Relaxed structures from a DFT study of interstitial Ar in PbZrO3 (Pbam)

They can include metastable forms and reference structures, such as a clean host or a free molecule. Learned potentials proposed many of the starting structures, and made any amorphous part.

A periodic cell (1 Ar, 48 O, 16 Pb and 16 Zr atoms, charge -2), relaxed in HSE06 with forces of up to 0.10 eV/Å left:
81
Lattice="-5.9157 0 8.2202 5.9157 0 8.2202 0 11.8259 0" pbc="T T T"
O -0.298 9.059 1.994
Zr -1.419 1.454 2.097
Zr 1.37 4.462 2.135
Zr 1.453 10.298 2.141
Zr -1.444 7.365 2.172
O 0.075 2.879 2.252
O 0.008 5.97 2.297
O -0.011 0.023 2.54
Pb 1.252 1.519 4.013
O -1.613 1.713 4.208
O 1.652 4.207 4.205
Pb -1.816 4.287 4.195
Pb 1.839 7.288 4.164
O -1.665 7.76 4.219
O 1.3 9.937 4.189
Pb -1.29 10.43 4.158
O 0 0.022 5.913
O -2.996 5.962 5.914
O 2.907 5.974 6.037
O 3.127 11.593 5.994
Zr 4.469 1.472 6.22
Zr 1.412 4.489 6.215
O -0.012 5.939 6.162
Zr 4.481 7.343 6.239
Zr 1.522 10.28 6.176
O -2.779 11.553 6.218
Zr -1.535 1.452 6.283
Zr -4.49 4.517 6.296
Zr -1.423 7.374 6.257
Zr -4.364 10.303 6.298
O 0.095 2.903 6.35
O -3.22 8.647 6.444
O 3.068 3.094 6.486
O -2.676 3.259 6.48
O 2.76 8.718 6.498
O -0.182 8.976 6.525
Pb 1.541 1.359 7.517
Pb 1.774 7.427 8.235
O -1.324 1.341 8.322
O 4.352 1.305 8.283
Ar -4.442 1.467 8.306
Pb -1.732 4.27 8.35
Pb 4.064 4.279 8.288
O 1.723 4.707 8.345
O -4.224 4.756 8.318
O -1.798 7.117 8.312
O 4.201 7.152 8.312
Pb -4.132 7.439 8.343
Pb 4.665 10.227 8.286
Pb -1.103 10.34 8.348
O -4.764 10.367 8.313
O 1.242 10.624 8.281
O 2.747 8.692 10.083
O -0.144 8.931 10.064
O -2.897 3.106 10.239
O 3.198 3.2 10.206
O -3.159 8.749 10.172
Zr -1.757 1.399 10.333
Pb 1.332 1.52 10.382
O -0.197 3.23 10.36
Zr 1.395 4.617 10.406
Zr -1.451 7.399 10.371
Zr 1.531 10.218 10.372
O 3.128 11.567 10.488
O -0.27 11.671 10.543
O -3.138 0.011 10.597
O -2.991 5.934 10.64
O 0.043 6.056 10.57
O 2.934 5.975 10.719
Pb -1.711 4.178 12.243
O -1.696 1.763 12.392
O 1.71 4.142 12.435
O -1.71 7.714 12.416
O 1.374 10.055 12.415
Pb 1.812 7.372 12.544
Pb -1.207 10.404 12.556
Pb 1.629 1.586 13.219
O 0.026 0.027 14.141
O 0.079 6.017 14.32
O -0.004 2.989 14.401
O -0.274 9.047 14.572

A periodic cell (1 Ar, 48 O, 16 Pb and 16 Zr atoms, charge +2), relaxed in DD-RSH-CAM:
81
Lattice="-5.9157 0 8.2202 5.9157 0 8.2202 0 11.8259 0" pbc="T T T"
O -0.006 11.707 1.836
O 0.048 5.9 2.034
Zr -1.345 7.371 1.965
O 0.143 2.932 2.078
O -0.105 8.896 2.239
Pb 1.836 7.551 4.029
Pb -0.976 10.111 4.028
Ar 1.822 1.243 4.119
O -1.286 1.393 4.109
Pb -0.218 3.222 4.11
O 1.593 4.318 4.107
Pb -2.173 5.07 4.094
O -1.677 7.271 4.106
O 1.358 10.244 4.097
O 2.984 5.97 5.941
O -2.892 5.777 5.99
O -0.116 8.934 6.007
Zr 4.357 1.474 6.11
O 0.114 2.942 6.149
O -3.149 8.666 6.081
Zr -1.524 1.284 6.232
O -2.768 2.951 6.25
O 3.19 3.088 6.241
O 0.028 5.884 6.188
Zr -1.322 7.381 6.214
O 2.793 8.741 6.216
Zr -4.346 10.343 6.156
Zr 1.574 10.414 6.156
Zr 1.615 4.567 6.255
O -2.976 11.79 6.307
O 3.134 11.692 6.362
O 0.028 11.762 6.483
Pb -1.671 4.122 7.866
Pb 4.729 10.354 7.915
Pb -4.738 1.474 7.967
Pb 1.853 7.693 8.088
O -1.246 1.714 8.233
O 4.698 1.679 8.199
O -4.185 4.399 8.169
O 1.707 4.422 8.248
O -1.705 7.422 8.218
O 4.229 7.449 8.197
Pb -4.079 7.7 8.234
O -4.531 10.004 8.2
O 1.375 10.009 8.219
Pb 1.162 1.467 8.376
Pb 4.185 4.059 8.433
Pb -1.111 10.347 8.391
O 0.058 11.802 9.925
Zr -4.357 4.548 10.132
O -2.793 11.696 10.064
O 2.932 11.804 10.136
Zr 4.403 1.282 10.19
O 3.149 2.96 10.155
Zr 1.372 4.452 10.224
O -3.152 8.677 10.244
Zr -4.335 10.418 10.23
Zr -1.55 1.446 10.29
O 0.257 2.749 10.333
O -2.682 3.127 10.311
Zr -1.387 7.333 10.251
O -0.189 9.005 10.297
Zr 1.58 10.344 10.252
O -0.057 5.829 10.385
O 2.805 8.7 10.363
O 2.993 5.817 10.457
O -2.915 5.909 10.585
Pb -1.793 4.384 12.114
O -1.133 1.433 12.317
Pb 1.245 1.762 12.299
O 1.68 4.216 12.322
O -1.601 7.679 12.319
Pb 1.779 7.731 12.301
Pb -1.174 10.029 12.311
O 1.275 10.218 12.317
O 0.262 2.738 14.344
O 0.03 5.908 14.313
O -0.213 9.042 14.341
Zr 1.361 4.456 14.403
Zr -1.384 7.311 14.365
O 0.066 11.804 14.701

A periodic cell (1 Ar, 48 O, 16 Pb and 16 Zr atoms, charge +1, net moment 1 μB), relaxed in DD-RSH-CAM:
81
Lattice="-5.9157 0 8.2202 5.9157 0 8.2202 0 11.8259 0" pbc="T T T"
O 0.087 0.067 1.969
O 0.038 5.983 2.037
Zr -1.404 7.392 2.011
O 0.086 3.003 2.102
O -0.169 8.978 2.116
Ar 2.465 0.565 4.101
O -1.47 1.539 4.112
Pb 0.579 2.401 4.118
O 1.638 4.344 4.109
Pb -1.924 4.58 4.104
O -1.634 7.615 4.11
Pb 1.807 7.659 4.112
Pb -1.064 10.009 4.107
O 1.298 10.051 4.11
O -2.896 5.831 5.823
O 3.032 5.878 5.95
O 0.079 3.006 6.131
O -0.169 8.977 6.109
Zr -1.583 1.351 6.203
Zr 4.402 1.456 6.162
O 3.139 3.017 6.174
Zr 1.481 4.616 6.248
O 0.038 5.977 6.181
Zr -1.398 7.384 6.203
O -3.189 8.676 6.163
O 2.75 8.701 6.207
Zr -4.362 10.344 6.151
Zr 1.494 10.398 6.222
O 0.086 0.074 6.266
O -2.805 3.014 6.316
O -2.985 11.799 6.297
O 3.162 11.636 6.504
Pb 4.636 10.337 7.904
Pb -4.76 1.483 8.065
Pb -1.772 4.1 8.093
O -1.247 1.708 8.217
O 4.676 1.697 8.225
O -4.156 4.487 8.201
O 1.748 4.484 8.24
O -1.744 7.389 8.227
O 4.178 7.402 8.211
Pb 1.799 7.699 8.162
O -4.543 10.042 8.213
O 1.375 10.046 8.225
Pb 1.151 1.494 8.341
Pb 4.133 4.088 8.315
Pb -4.123 7.701 8.259
Pb -1.271 10.332 8.522
O -2.749 11.629 9.929
O 0.063 11.819 9.919
O 3.116 3.017 10.124
O 2.935 11.8 10.149
Zr 4.342 1.352 10.235
O 0.245 2.777 10.24
Zr -4.458 4.612 10.182
O -3.168 8.686 10.234
Zr -4.423 10.394 10.211
Zr -1.508 1.44 10.27
O -2.752 3.032 10.311
Zr 1.419 4.478 10.262
Zr -1.412 7.295 10.257
O 2.73 8.68 10.276
O -0.26 9.047 10.279
Zr 1.559 10.348 10.284
O 0.03 5.909 10.367
O -2.874 5.854 10.518
O 3.012 5.84 10.621
O -1.036 1.508 12.329
Pb 1.24 1.764 12.315
O 1.658 4.107 12.33
Pb -1.884 4.363 12.25
Pb 1.897 7.46 12.328
O -1.607 7.658 12.33
Pb -1.139 9.954 12.33
O 1.237 10.271 12.327
O 0.055 5.929 14.311
O 0.242 2.778 14.434
Zr 1.416 4.476 14.392
Zr -1.408 7.285 14.398
O -0.261 9.053 14.374
O 0.062 11.819 14.738

A periodic cell (1 Ar, 48 O, 16 Pb and 16 Zr atoms), relaxed in DD-RSH-CAM with forces of up to 0.13 eV/Å left:
81
Lattice="-5.9157 0 8.2202 5.9157 0 8.2202 0 11.8259 0" pbc="T T T"
O 0.082 0.125 1.949
O 0.17 2.922 2.024
Zr 1.397 4.615 2.035
Zr -1.435 7.407 2.019
O -0.043 5.954 2.083
O -0.188 8.996 2.083
O -1.389 1.638 4.109
Pb 0.894 2.049 4.108
O 1.615 4.289 4.107
Pb -1.898 4.497 4.106
O -1.678 7.703 4.108
Pb 1.831 7.711 4.134
Pb -1.105 10.046 4.114
O 1.206 10.092 4.108
O -2.958 5.894 5.804
O 2.958 5.902 6.006
O -0.036 5.956 6.128
O -0.188 8.993 6.126
Zr -1.593 1.426 6.161
Zr 4.472 1.458 6.218
O 0.17 2.923 6.194
O 3.148 3.029 6.181
Zr 1.401 4.613 6.18
Zr -1.436 7.403 6.198
O -3.187 8.702 6.244
O 2.77 8.776 6.204
Zr -4.335 10.399 6.157
O -2.958 11.821 6.232
O 0.08 0.122 6.266
O -2.752 3.105 6.267
Zr 1.465 10.428 6.251
O 3.011 11.775 6.669
Pb 4.636 10.307 7.856
Pb 1.201 1.644 7.962
O -1.247 1.722 8.199
O 4.665 1.719 8.239
Pb -1.801 4.144 8.205
Pb 4.118 4.137 8.232
O -4.18 4.429 8.231
O 1.734 4.427 8.206
O -1.747 7.362 8.22
O 4.164 7.371 8.216
Pb -4.137 7.717 8.23
Pb 1.777 7.716 8.211
O -4.633 10.082 8.193
O 1.293 10.076 8.243
Pb -4.716 1.635 8.477
Pb -1.29 10.302 8.588
O -2.904 11.775 9.758
O -0.073 11.707 10.137
Zr -1.443 1.455 10.217
O 0.248 2.788 10.198
O 3.166 3.106 10.172
Zr 1.427 4.458 10.239
Zr -1.427 7.236 10.246
O 2.726 8.7 10.198
O -3.135 8.785 10.215
Zr -4.453 10.421 10.19
O 2.956 11.823 10.207
Zr 4.323 1.425 10.277
O -2.765 3.028 10.26
O 0.001 5.856 10.304
O -0.198 8.924 10.271
Zr 1.58 10.399 10.28
O -2.954 5.896 10.428
O 2.954 5.896 10.633
Ar -2.908 0.132 12.322
O -1.045 1.845 12.329
Pb 1.199 1.796 12.324
O 1.628 4.1 12.328
Pb -1.856 4.227 12.318
Pb 1.893 7.411 12.327
O -1.638 7.551 12.33
Pb -0.959 9.789 12.331
O 1.351 10.185 12.329
Zr 1.428 4.456 14.418
O 0.002 5.856 14.357
Zr -1.422 7.234 14.415
O -0.2 8.925 14.388
O 0.245 2.791 14.463
O -0.072 11.709 14.521

A periodic cell (1 Ar, 48 O, 16 Pb and 16 Zr atoms, charge -1, net moment 1 μB), relaxed in DD-RSH-CAM:
81
Lattice="-5.9157 0 8.2202 5.9157 0 8.2202 0 11.8259 0" pbc="T T T"
O -0.117 8.947 1.801
O -0.283 3.25 1.858
Zr -1.428 1.445 2.022
Zr 1.411 4.561 2.08
O 0.082 6.036 2.085
Zr -1.394 7.391 2.062
O -0.156 11.687 2.196
Pb -1.546 4.091 4.035
O -1.249 1.7 4.131
O 1.425 4.221 4.093
Pb 1.881 7.385 4.072
O -1.664 7.667 4.107
O 1.295 10.151 4.129
Pb -1.116 10.446 4.197
Pb 1.166 1.544 4.811
O -2.829 3.131 5.937
O -3.044 6.004 5.9
O -2.905 11.683 5.922
O 2.884 5.987 5.989
O -0.091 11.795 6.024
O 2.853 0.041 6.109
Zr 4.308 1.437 6.125
O 2.955 3.007 6.093
O -0.02 5.921 6.141
Zr -1.694 1.457 6.246
Zr 1.468 4.55 6.163
Zr -1.398 7.352 6.163
Zr 1.53 10.321 6.199
O 0.106 2.826 6.328
O -3.155 8.718 6.289
O -0.198 8.994 6.315
O 2.784 8.774 6.381
Pb -4.708 1.376 7.55
Pb 4.46 4.093 8.149
O 4.047 1.731 8.245
O -1.771 7.239 8.234
O 4.155 7.304 8.241
Pb -4.142 7.545 8.214
Pb 1.892 7.598 8.222
Pb -1.136 10.259 8.23
O -4.57 10.492 8.22
O -1.448 1.441 8.263
Pb 1.392 1.862 8.253
O 1.648 4.264 8.253
O -4.085 4.511 8.25
Pb 4.9 10.227 8.276
O 1.212 10.39 8.257
Pb -1.696 4.407 8.355
O 2.819 8.805 10.1
O 0.291 2.707 10.201
O -0.142 5.811 10.236
O -3.188 8.694 10.18
O -0.284 9.062 10.192
Zr -1.394 1.426 10.295
Ar -4.074 1.72 10.264
O -2.324 3.464 10.272
Zr 1.474 4.551 10.31
Zr -1.439 7.352 10.284
Zr -4.326 10.355 10.297
Zr 1.604 10.408 10.291
O -2.61 11.446 10.422
O 0.054 0.017 10.534
O 2.886 0.124 10.474
O 2.901 5.961 10.505
O 2.952 2.988 10.63
O -3.051 6.036 10.584
Pb 1.5 1.678 11.973
Pb -1.188 10.284 12.053
O -1.432 1.767 12.334
Pb -1.59 4.24 12.268
O 1.2 4.31 12.341
O 1.298 10.055 12.304
Pb 1.927 7.378 12.399
O -1.647 7.662 12.356
O -0.006 0.06 14.337
Zr 1.52 10.288 14.309
Zr 1.468 4.523 14.357
Zr -1.392 7.359 14.414
O 0.012 5.958 14.471
O -0.05 3.009 14.681
O -0.134 8.957 14.657

A periodic cell (1 Ar, 48 O, 16 Pb and 16 Zr atoms, charge -2), relaxed in DD-RSH-CAM with forces of up to 0.10 eV/Å left:
81
Lattice="-5.9157 0 8.2202 5.9157 0 8.2202 0 11.8259 0" pbc="T T T"
O -0.285 3.255 1.801
O -0.092 8.947 1.801
Zr 1.403 4.595 2.077
O 0.065 6.039 2.07
Zr -1.393 7.417 2.064
O -0.123 11.679 2.26
Pb -1.555 4.057 4.049
O -1.239 1.687 4.098
O 1.398 4.239 4.07
Pb 1.901 7.378 4.111
O -1.68 7.638 4.107
O 1.363 10.127 4.145
Pb -1.158 10.535 4.184
Pb 1.136 1.534 4.771
O -2.822 11.63 5.804
O -2.816 3.129 5.911
O -3.048 5.987 5.92
O 2.947 3.028 6.027
O 2.873 5.981 5.996
O -0.08 11.796 6
O -0.015 5.926 6.13
O 2.873 0.03 6.168
Zr 4.315 1.44 6.221
Zr 1.447 4.528 6.155
Zr -1.399 7.348 6.157
Zr 1.534 10.317 6.204
Zr -1.735 1.448 6.277
O 0.08 2.823 6.275
O -3.148 8.706 6.301
O -0.183 8.977 6.347
O 2.789 8.765 6.391
Pb -4.868 1.266 7.598
Pb 1.372 1.827 8.248
Pb 4.397 4.169 8.16
O 1.623 4.26 8.248
O -1.755 7.229 8.234
O 4.164 7.261 8.237
Pb -4.122 7.526 8.202
Pb 1.907 7.572 8.226
O -4.569 10.538 8.201
O -1.444 1.432 8.278
O 3.762 1.928 8.273
O -4.058 4.53 8.26
Pb -1.133 10.215 8.258
Pb 4.936 10.3 8.278
O 1.199 10.406 8.258
Pb -1.666 4.425 8.399
O -3.162 8.711 10.142
O 2.841 8.808 10.06
Zr 4.508 1.465 10.164
Ar -4.071 1.758 10.195
O 0.307 2.694 10.231
O -0.137 5.813 10.225
O -0.264 9.05 10.174
Zr -1.393 1.44 10.335
O -2.296 3.469 10.31
Zr 1.474 4.539 10.329
Zr -1.432 7.354 10.298
Zr -4.311 10.351 10.33
Zr 1.617 10.396 10.279
O 2.913 0.104 10.437
O 2.888 5.965 10.471
O -2.614 11.476 10.458
O 0.061 0.005 10.574
O -3.065 6.053 10.557
O 2.962 3.004 10.659
Pb 1.522 1.666 11.994
Pb -1.152 10.343 12.114
O 1.344 9.995 12.278
O -1.429 1.757 12.375
Pb -1.599 4.18 12.365
O 1.207 4.33 12.362
Pb 1.919 7.33 12.43
O -1.654 7.652 12.362
O 0.026 0.002 14.131
Zr 1.545 10.306 14.275
Zr 1.46 4.485 14.389
Zr -1.371 7.371 14.423
O 0.027 5.964 14.48
O -0.111 8.955 14.627
O -0.1 3.057 14.677

A periodic cell (1 Ar, 48 O, 16 Pb and 16 Zr atoms, charge -2), relaxed in DD-RSH-CAM with forces of up to 0.12 eV/Å left:
81
Lattice="-5.9157 0 8.2202 5.9157 0 8.2202 0 11.8259 0" pbc="T T T"
Zr 1.379 4.407 2.095
Zr -1.436 7.308 2.147
Zr 1.445 10.261 2.115
O 0.098 6.042 2.229
O -0.277 9.062 2.205
O 0.031 2.916 2.343
O -0.051 0.033 2.454
Pb 1.78 7.233 3.873
Pb 1.03 1.401 3.957
Pb -1.724 4.044 4.116
Pb -1.198 10.151 4.088
O 1.61 4.629 4.201
O -1.62 7.532 4.228
O 1.183 10.203 4.226
O -1.427 1.659 4.264
O -0.002 0.096 6.22
Zr 4.42 1.422 6.18
Zr 1.469 4.514 6.175
O -3.004 6.035 6.245
O -3.198 8.674 6.205
Zr 1.554 10.291 6.203
O 3.002 11.749 6.157
Zr -1.687 1.315 6.29
O 3.088 3.133 6.273
Zr -4.463 4.46 6.279
Zr -1.376 7.347 6.284
Zr -4.367 10.268 6.321
O 0.011 3.083 6.383
O -2.734 3.223 6.354
O 0.127 6.048 6.431
O 2.785 8.745 6.426
O -0.213 9.042 6.391
O 2.97 5.973 6.546
O -2.721 11.434 6.552
Pb 1.444 1.494 7.465
Pb -1.426 4.037 8.138
Pb 1.83 7.34 8.057
Pb 4.673 9.941 8.211
Ar -4.518 1.49 8.322
O 4.316 1.611 8.262
O -1.436 1.677 8.339
Pb 3.998 4.175 8.277
O -4.408 4.661 8.304
Pb -4.054 7.133 8.349
O -1.695 7.533 8.324
O 4.426 7.603 8.306
O -4.797 10.215 8.32
Pb -1.118 10.209 8.254
O 1.242 10.436 8.322
O 1.675 4.342 8.358
O 3.017 5.934 10.236
Zr -1.875 1.368 10.336
Zr 4.417 1.384 10.251
O 2.858 8.767 10.325
Pb 1.192 1.551 10.392
O -2.967 3.107 10.445
O 3.172 3.106 10.429
O -0.245 3.338 10.428
Zr 1.416 4.667 10.389
O -3.053 6.059 10.365
O 0.086 6.101 10.388
Zr -1.399 7.405 10.371
O -3.168 8.77 10.407
O -0.175 9.023 10.381
Zr 1.587 10.191 10.357
O -3.239 0.027 10.531
O -0.388 11.725 10.491
O 3.033 11.711 10.452
Pb -1.612 4.052 12.213
Pb -1.057 10.341 12.345
O -1.644 1.716 12.367
O 1.765 4.481 12.411
O -1.729 7.448 12.419
O 1.306 10.274 12.428
Pb 1.86 7.337 12.711
Pb 1.542 1.44 13.205
O 0.002 0.042 14.206
O 0.1 2.919 14.231
O 0.111 6.017 14.347
Zr -1.389 7.317 14.406
O -0.226 9.017 14.455

A periodic cell (48 O, 16 Pb and 16 Zr atoms), relaxed in DD-RSH-CAM with forces of up to 0.13 eV/Å left:
80
Lattice="-5.9157 0 8.2202 5.9157 0 8.2202 0 11.8259 0" pbc="T T T"
O 0.013 0.02 1.846
Zr 1.404 4.476 2.02
Zr -1.41 7.351 2.021
O 0.203 2.859 2.115
O 0.031 5.943 2.148
O -0.184 8.974 2.149
Pb 1.84 7.471 3.92
O -1.235 1.519 4.113
Pb 1.134 1.832 4.074
O 1.653 4.175 4.114
Pb -1.864 4.413 4.073
O -1.653 7.661 4.118
Pb -1.139 10.008 4.06
O 1.261 10.324 4.11
O -2.956 5.914 5.837
O 2.976 5.897 5.896
Zr -1.547 1.432 6.135
Zr 4.354 1.437 6.129
O -0.012 5.907 6.124
O -0.208 9.009 6.14
Zr -4.354 10.393 6.127
Zr 1.541 10.39 6.134
O -2.973 0.017 6.235
O 0.224 2.826 6.16
O -2.744 3.092 6.223
O 3.155 3.062 6.237
Zr 1.422 4.514 6.172
Zr -1.403 7.341 6.183
O -3.176 8.741 6.206
O 2.767 8.765 6.268
O 2.982 11.803 6.258
O 0.01 0.015 6.498
Pb 4.801 10.297 8.025
Pb -4.827 1.526 8.078
Pb 1.093 1.522 8.135
O 4.624 1.732 8.224
O -1.308 1.752 8.221
Pb -1.797 4.096 8.174
Pb 4.099 4.09 8.209
O -4.178 4.446 8.219
O 1.734 4.446 8.222
O -1.743 7.385 8.224
O 4.199 7.389 8.22
Pb -4.116 7.743 8.206
Pb 1.817 7.741 8.187
O -4.606 10.088 8.22
O 1.303 10.09 8.229
Pb -1.072 10.343 8.233
O -0.005 11.822 9.959
O 3.183 3.111 10.243
Zr 1.418 4.48 10.246
Zr -1.392 7.343 10.243
O -2.93 11.812 10.219
O 2.945 0.019 10.251
Zr -1.533 1.421 10.282
Zr 4.383 1.411 10.281
O 0.217 2.829 10.331
O -2.729 3.111 10.264
O -3.204 8.706 10.256
O 2.748 8.74 10.26
O -0.23 9.013 10.305
Zr 1.554 10.414 10.29
Zr -4.395 10.452 10.273
O -0.002 5.908 10.36
O -2.953 5.919 10.634
O 2.963 5.916 10.626
Pb -1.882 4.421 12.239
O -1.219 1.471 12.331
Pb 1.155 1.819 12.291
O 1.648 4.159 12.335
Pb 1.884 7.397 12.3
O -1.646 7.676 12.327
Pb -1.162 10.018 12.297
O 1.206 10.353 12.33
O 0.019 5.935 14.309
O 0.238 2.804 14.392
Zr 1.42 4.515 14.394
Zr -1.443 7.308 14.379
O -0.252 9.044 14.385
O 0.002 -0.001 14.733
